Simulation summary

rev-vdW-DF2 run on Mn₆SiC₂F₆ (P3̄1m) finished: density of states within about 0.4 eV of the Fermi level = 0.267 states/eV per atom, spin polarisation near the Fermi level = -36.24 %, largest spin moment on one atom = 2.986 μB
rev-vdW-DF2 run on 2H-TaSe₂ (P6₃/mmc), +2.4% uniaxial strain along [1-100] finished: calculated band gap = 0.0 eV; vs measured: unstrained TaSe2 (P63/mmc): band gap 0 eV (a metal, no gap)